- BeZn4S4Se [R3m, No. 160]: GGA-PBEsol static relative permittivity 9.0
- Mg6Hf2ZrIn3 [C2/m]: r²SCAN lattice parameter a 10.90 Å, unit-cell parameter b 6.126 Å, unit cell dimension c 7.604 Å, density 6.142 g/cm^3, mean nearest-neighbour distance 3.060 Å, cell angle beta (conventional cell) 92.08 °
- TiRu3Al2 [Cmmm, No. 65]: LDA (remark: doubtful: it includes the strain energy of another functional's geometry) E_form -0.71 eV atom⁻¹
- ZrTi2Ni3Si3 [P3m1, No. 156], +3% biaxial strain in the (0001) plane, other dimensions held: HSE computed E_gap 0.79 eV
- H [Pa-3, No. 205], at 3 GPa: QSGW computed minimum direct band gap 16.11 eV [expt.: H2 (solid, P63/mmc) at ambient pressure: band gap 15.0 eV (solid molecular hydrogen)]
- Be2GeSiAs4 [I-4]: SevenNet-l3i5 (machine-learned potential) elastic stiffness c44 42.23 GPa, Poisson's ratio νH in the Hill approximation 0.308, longitudinal wave velocity of the polycrystalline aggregate 5.335 km s⁻¹, polycrystalline shear wave velocity 2.808 km s⁻¹, θD^el 345.4 K
- Zr4Ta4ZnAu3 [I4mm]: r²SCAN density 12.72 g/cm^3, mean nearest-neighbour distance 2.846 Å, lattice parameter a 4.874 Å, unit cell dimension c 19.18 Å, average distance from the Zn site to its 14 nearest neighbors 3.083 Å
- Sr3SeTe2 [P-3m1]: GGA-PBEsol lowest optical phonon frequency at Γ (imaginary shown as negative) 66.72 cm⁻¹, mean electronic dielectric constant ε∞ 6.032, directionally averaged linear coefficient of thermal expansion (CTE) at 300 K 15.01 10⁻⁶/K, α⊥c(300 K) 15.39 10⁻⁶/K, linear thermal expansion coefficient parallel to the c axis at 300 K 14.27 10⁻⁶/K, mode-averaged Grüneisen parameter at T = 300 K 1.450
- MgSeO4 [I-4]: r²SCAN average volume per atom 18.5 Å3/atom
- ZrZnAl2 [Cmmm, No. 65]: HSE near-Fermi-level density of states (DOS, window half-width ≈ 0.4 eV) 0.219 states/eV per atom, Γ-point frequency of the computational cell's topmost phonon branch 341.6 cm⁻¹
- CdZn2WAs4 [I-42m, No. 121]: MACE-MPA-0 (machine-learned potential) elastic stiffness c44 20.92 GPa, Poisson's ratio νH in the Hill approximation 0.383, longitudinal wave velocity of the polycrystalline aggregate 3.670 km s⁻¹, polycrystalline shear wave velocity 1.596 km s⁻¹, θD^el 183.9 K
- Li2GeO3 [Cmc21, No. 36]: r²SCAN average volume per atom 10.5 Å3/atom [expt.: volume 10.66 Å³/atom (diffraction)]
- ordered Cs1.5K0.5S [P-4m2, No. 115]: SCAN+rVV10 effective mass of electrons 0.36 m_e
- Na2BeGeSe2S2 [C2]: r2SCANh (remark: doubtful: it includes the strain energy of another functional's geometry) enthalpy of mixing ΔH_mix from the I-4 end members Na2BeGeSe4 and Na2BeGeS4 4.098 meV/atom
- HfSi5C6 [R3, No. 146], +3% biaxial strain in the (0001) plane, other dimensions held: evGW@r2SCAN computed minimum direct band gap 3.232 eV
- CuCd2As2O8 [P-1, No. 2]: GGA-PBEsol bulk modulus B 62 GPa